First-principles data

CuBaSe$_{2}$, slab model of the (001) surface, about 9 Å thick (on the ordered crystal's own axes), with Te for the outermost Se by HISS → density of states within about 0.2 eV of the Fermi level 0.244 states/eV per atom
tetragonal Al$_{3}$TiSc$_{12}$ in P4/mmm, Ta replacing Sc (Ta$_{\mathrm{Sc}}$) (site 1 of 5), 1 in 24 by HSE06 hybrid DFT → substitution energy 0.28 eV
orthorhombic Ba$_{3}$SiO(001) in Pnma, 3.7 Å film by SG4 (remark: doubtful: it includes the strain energy of another functional's geometry) → surface energy 0.54 J/m2
tetragonal Co$_{2}$CaSiGe in I4mm, neutral missing Ge atom (v$_{\mathrm{Ge}}$), 25-atom cell, from the pure elements by PET-MAD-S 1.6 (machine-learned potential) → formation energy 3.28 eV
trigonal Al$_{3}$GaSb$_{4}$ in P3m1, Ge replacing Ga (Ge$_{\mathrm{Ga}}$), 1 in 4 by DFT (PBEsol) → substitution energy 0.89 eV
monoclinic Au$_{8}$Pd$_{2}$Y in C2/m by HSE06 hybrid DFT (remark: doubtful: it includes the strain energy of another functional's geometry) → formation energy -0.33 eV/atom
triclinic PdTa$_{5}$ in P-1 by DFT (PBEsol) → bulk modulus 215 GPa
TiCu2 in P63/mmc by PBEsol+DMFT → largest lasting moment of a d shell in the paramagnet 0.749 μB, largest instantaneous moment of a d shell 1.797 μB, mass enhancement of the quasiparticles 1.518
trigonal AlIn$_{5}$N$_{5}$As in P3m1, neutral missing In atom (v$_{\mathrm{In}}$) (site 4 of 5), 36-atom cell by r2SCAN meta-GGA (remark: doubtful: a label or description may not fit the structure that was computed) → net spin moment of the cell 0.123 μB, largest spin moment on one atom 0.021 μB
monoclinic Ag$_{2}$Pd$_{5}$ in C2/c by r2SCAN meta-GGA → density of states within about 0.4 eV of the Fermi level 1.241 states/eV per atom
ZrTi2Mo in P4/mmm, W substituting for Ti, 1 in 16 by PBEsol+DMFT → largest lasting moment of a d shell in the paramagnet 0.192 μB, largest instantaneous moment of a d shell 1.758 μB
KNaMg2Bi2 in P4mm, Ge substituting for Bi (site 1 of 2), 1 in 8 by MACE-MPA-0 (machine-learned potential) → substitution energy 0.88 eV
Ta4NbV3W4Mo4 in Amm2 by PET-MAD-S 1.6 (machine-learned potential) → bulk modulus 182 GPa
tetragonal RuTi$_{5}$ in P4/mmm by DFT (PBEsol) → lowest optical phonon at the zone centre (negative if imaginary) 107.8 cm⁻¹
YRuPdSi2 in I-4m2, Ga substituting for Si, 1 in 10 by DFT (PBEsol) → density of states within about 0.4 eV of the Fermi level 0.442 states/eV per atom
Mg2PN3 in Cmc21, Pd substituting for Mg, 1 in 12 by HSE06 hybrid DFT → calculated widest gap near the Fermi level 2.596 eV, calculated gap between filled and empty levels 2.596 eV [observed: undoped Mg2PN3 (Cmc21): band gap 5.0 eV (powder, diffuse reflectance)]